Computed values

Calculations on HfGeO4 (P-4m2) with DFT (r2SCAN) yield a theoretical minimum direct band gap of 1.788 eV.
With hybrid DFT (HSE06), we obtain for tetragonal InVO4 (I41/a) a theoretical minimum direct band gap of 3.199 eV.
With PBE+D3(BJ), we obtain for CdMgBr2I2 (Pmm2) a theoretical minimum direct band gap of 2.396 eV.
With r2SCAN0, we obtain for cubic CsSrF3 (Pm-3m) a theoretical minimum direct band gap of 9.670 eV.
Calculations on glaserite-type K3NaSe2O8 (uniaxial strain ε = +3% along [1-100]) with DFT (r2SCAN) yield a theoretical minimum direct band gap of 4.664 eV.
With hybrid DFT (HSE06), we obtain for orthorhombic AgBiPCl (Pmn21) a theoretical minimum direct band gap of 0.867 eV.
With GW (G₀W₀@PBEsol), we obtain for orthorhombic CsNbO3 (Amm2) a theoretical minimum direct band gap of 6.416 eV.
With PBE0@PBE, we obtain for WO3 (Pm-3m) (+3% uniaxial strain along [111], other dimensions held) a theoretical minimum direct band gap of 3.630 eV. Experimentally, unstrained WO3 (P21/c) has a smallest direct gap of 3.5 eV (direct optical gap, photoelectrochemical).
Calculations on SnO2 (P6222) with hybrid DFT (HSE06) yield a theoretical minimum direct band gap of 3.534 eV. In experiments on SnO2 (rutile, P42/mnm), the band gap is 3.5 eV.
With DFT (PBE), we obtain for GaAlAsSb (R3m) (+3% shear strain between [1-100] and [11-20]) a theoretical minimum direct band gap of 0.292 eV.
With revTPSS, we obtain for rutile GeO2 (P42/mnm) ((001) biaxial strain, ε = -2%) a theoretical minimum direct band gap of 2.099 eV. In the lab, unstrained GeO2 (rutile, P42/mnm) shows a band gap of 4.68 eV (10 K, optical absorption).
Calculations on hexagonal ordered W0.5Mo0.5S2 (P-6m2) with HSE06@PBE yield a theoretical minimum direct band gap of 1.940 eV. When W0.5Mo0.5S2 (alloy, 2H, P63/mmc) is measured, the smallest direct gap is 1.94 eV (80 K, reflectance spectroscopy).
Calculations on orthorhombic Ag2SO4 (Fddd) with r2SCAN+D4 yield a theoretical minimum direct band gap of 1.964 eV.
Calculations on monoclinic CrMo3O12 (Pm) (uniaxial strain ε = +1% along [010]) with r2SCAN+rVV10 yield a theoretical minimum direct band gap of 1.680 eV.
With GW (G₀W₀@PBE), we obtain for hexagonal Na2SrSnO4 (P-6m2) (uniaxial strain ε = -0.8% along [0001]) a theoretical minimum direct band gap of 2.605 eV.
With HSE06@PBE, we obtain for tetragonal Ba2GaTaO6 (P4/mmm) (+2.4% (100) biaxial strain, out-of-plane dimension fixed) a theoretical minimum direct band gap of 3.650 eV.
With vdW-DF-C09, we obtain for La2ScInO6 (P21/c) (+1.2% biaxial strain in the (001) plane) a theoretical minimum direct band gap of 4.247 eV.
With DFT (PBE), we obtain for CuIn5S8 thiospinel (remark: doubtful: the gap is so narrow that the bands may be crossed or inverted) a theoretical minimum direct band gap of 0.254 eV. When CuIn5S8 (alloy, Fd-3m) is measured, the smallest direct gap is 1.62 eV (300 K, photoresponse edge of a surface barrier).
With revTPSS, we obtain for rhombohedral LiInSe2 (R-3m) a theoretical minimum direct band gap of 1.228 eV. As measured, LiInSe2 (Pna21) has a band gap of 2.86 eV.
Calculations on YNbO4 (P-4m2) (at 2 GPa) with GW (G₀W₀@PBE) yield a theoretical minimum direct band gap of 3.132 eV. As measured, YNbO4 (C2/c) has an optical gap of 4.4 eV (at an unstated temperature, from Tauc plots of transmittance, on a single crystal).
With DFT (r2SCAN), we obtain for Na2GeS3 (Cmc21) a theoretical minimum direct band gap of 3.047 eV.
Calculations on trigonal MgZnSSe (P3m1) with GW (G₀W₀@PBE) yield a theoretical minimum direct band gap of 3.294 eV.
With DFT (LDA), we obtain for rhombohedral LaYAl2O6 (R32) ((0001) biaxial strain, ε = -2.4%) a theoretical minimum direct band gap of 4.428 eV.
Calculations on ZnHgSSe (P3m1) with DFT (PBE) yield a theoretical minimum direct band gap of 0.325 eV.